RbInW2O8 (P-3m1): calculated and measured properties

Volume. Calculations give 19.49 Å³/atom with HSE06 hybrid DFT, 18.88 Å³/atom with r2SCAN meta-GGA, 18.94 Å³/atom with DFT (PBEsol) and 20.35 Å³/atom with PET-OMat-S (machine-learned potential). Experiment gives 18.70 Å³/atom (diffraction).

Lattice constant c. Calculations give 7.58 Å with r2SCAN meta-GGA. In the lab it is 7.598 Å (diffraction).

Lattice constant a. Calculations give 5.875 Å with r2SCAN meta-GGA. Measurements give 5.84 Å (diffraction).